First-principles data

Calculations on a (001) film of In (about 14 Å thick) with GGA-PBEsol yield a workfunction of 3.9 eV.
Calculations on a neutral Y-site vacancy (V_Y) in Cs2AgYF6 (Fm-3m) (40-atom cell) with DFT-LDA yield an average outward displacement of the defect's nearest neighbors of 0.343 Å and a maximum host-atom displacement Δr_max of 0.343 Å.
Calculations on Sc2Ti2O7 (C2/m) with GGA-PBEsol yield a lattice parameter a of 6.336 Å, a b lattice parameter of 8.862 Å, a c-axis lattice parameter of 5.161 Å and an angle between the a and c axes of the conventional cell of 100.2 deg.
With PBE+D3(BJ), we obtain for a sheet of 3R-WS2 (R3m) (1 layer) a directionally averaged hole effective mass (harmonic mean) of 0.416 mₑ.
Calculations on SnSSe (Cm) with PBE+D3(BJ) yield a lattice parameter a of 13.00 Å, a b lattice parameter of 7.506 Å, a c-axis lattice parameter of 5.921 Å and an angle between the a and c axes of the conventional cell of 90.29 deg.
With DFT-LDA, we obtain for Al2In4N3P3 (Cm) a calculated band gap of 0.0 eV.
With GGA-PBE, we obtain for GaInO3 (R3c) an electron band mass of 0.16 mₑ.
Calculations on Ta3MoSe8 (Cm) with rev-vdW-DF2 yield a D(E) averaged from about 0.4 eV below to about 0.4 eV above E_F of 0.609 states/eV per atom.
With r2SCAN meta-GGA, we obtain for the Sn3SeTe2 (10-10) surface (P-3m1) (11.3 Å film) (remark: doubtful: it includes the strain energy of another functional's geometry) an E_surf of 0.3 J/m^2.
Calculations on a neutral Hf antisite on the Ge site (Hf_Ge) in scheelite hafnium germanate (24-atom cell, from the pure elements) with MACE-MPA-0 (machine-learned potential) yield a ΔE_f of -5.0 eV.
Calculations on Hf substituting for Nb in TiNbCo4 (F-43m) (1 in 4) with optB88-vdW (remark: doubtful) yield a M_tot per cell of 0.046 μ_B and a largest atomic spin magnetic moment of 0.004 μ_B.
With r2SCAN meta-GGA, we obtain for a sheet of Hf3ZrS8 an E_vac − E_VBM of 6.7 eV.
Experimentally, AlP (zincblende, F-43m) has a band gap of 2.43 eV (300 K, indirect). Calculations on wurtzite aluminum monophosphide with r2SCAN meta-GGA yield a calculated largest E_g near the Fermi energy of 2.311 eV and a calculated HOMO-LUMO energy gap ΔE_HL of 2.311 eV.
As measured, Mn3GaC (Pm-3m) has an ordered moment of 1.8 μB (for Mn, neutron diffraction). Calculations on antiperovskite Mn3GaC (Pm-3m) with r2SCAN meta-GGA yield a largest atomic spin magnetic moment of 3.364 μ_B.
With GGA-PBEsol, we obtain for the CoPdSi2 (001) surface (P21) (9.2 Å film) an E_surf of 1.5 J/m^2.
With GGA-PBEsol, we obtain for the Ga3AlPAs3 (010) surface (Cm) (7.9 Å film) an electron affinity χ of 4.2 eV.